First-principles data

An atomically thin sheet of InSbS₂Se in P2₁/m (N = 2 layers) was studied in rVV10, where its theoretical band gap equals 1.28 eV.

Within GAM, Ba₈Sr₃CaN₄Bi₄ in I4/mmm is found to have a theoretical band gap of 0.00 eV.

Within HSE06, the (110) surface plane of CaY₂Cu in P4/mmm (7.4 Å slab) is found to have a theoretical band gap of 0.00 eV.

A sheet of CuSe2Cl in P21/c (5 layers) was studied in r2SCAN+D3(BJ)-ATM, where its theoretical band gap equals 0.76 eV. Measurements on bulk CuSe2Cl (P21/c) find a band gap of 1.45 eV.

A (110) film of GaO (about 9 Å thick, with In for the outermost Ga) was studied in HSE06 (remark: doubtful: a missing or small moment may come from starting with too little spin, or none), where its theoretical band gap equals 0.00 eV.

The (110) surface of CsIF in I4/mmm (6.2 Å film) was studied in HSE12, where its theoretical band gap equals 3.82 eV.

Within PBEsol, Pt₂TeSe₃ in Pmc2₁ is found to have a theoretical band gap of 0.00 eV.

Within HSE06, the (101̄0) surface plane of Ca₆AuSb₂ in P6̄2m (21.3 Å slab) is found to have a theoretical band gap of 0.00 eV.

Within HISS, NiAu₂Zn₃ in P4/mmm is found to have a theoretical band gap of 0.00 eV.

Within HSE06, Sr₃CaZn₂ in P4mm is found to have a theoretical band gap of 0.00 eV.

The (010) surface plane of In₄AlN₅ in Cm (5.1 Å slab) was studied in HISS, where its theoretical band gap equals 1.90 eV.

The (010) surface plane of Ba₂InPbP in P2₁/m (9.5 Å slab) was studied in HSE06, where its theoretical band gap equals 0.29 eV.

Within LDA, the (010) surface plane of Ga₂AlBAs₄ in Cm (9.6 Å slab) is found to have a theoretical band gap of 0.65 eV.

The (100) surface plane of PtB in I4/mmm (5.7 Å slab) was studied in HSE06, where its theoretical band gap equals 0.00 eV.

The (110) surface plane of SrHN in I4mm (10.6 Å slab) was studied in HSE06, where its theoretical band gap equals 1.88 eV.

The (010) surface of GaAl2PSb2 in Cm (8.4 Å film) was studied in r²SCAN, where its theoretical band gap equals 1.18 eV.

Within r2SCANh, Ga₃BP₄ in Pmm2 is found to have a theoretical band gap of 1.67 eV.

Within PBE0@PBE, Ga₃AlN₄ in Cm is found to have a theoretical band gap of 4.37 eV. Measurements on Al0.25Ga0.75N (alloy, amorphous) find an optical gap of 4.1 eV (film, from transmission cutoff near 300 nm, UV-visible transmission).

TlHgInBrCl₅ in P1 was studied in HSE06, where its theoretical band gap equals 3.58 eV.

The (100) surface plane of LuAgTe₂ in P4̄2₁m (13.7 Å slab) was studied in HSE06, where its theoretical band gap equals 1.56 eV.

The (100) surface plane of AgSbS in Pnma (18.5 Å slab) was studied in mBEEF, where its theoretical band gap equals 0.59 eV.

Within PBEsol, the (010) surface plane of YbH₂O₂Cl in P2₁/m (7.0 Å slab) is found to have a theoretical band gap of 0.00 eV.

Within vdW-DF, Co₃Ni₂O₈ in C2/m is found to have a theoretical band gap of 0.00 eV.

The (11-20) surface of Zr3N in R-3c (14.0 Å film) was studied in r²SCAN, where its theoretical band gap equals 0.00 eV.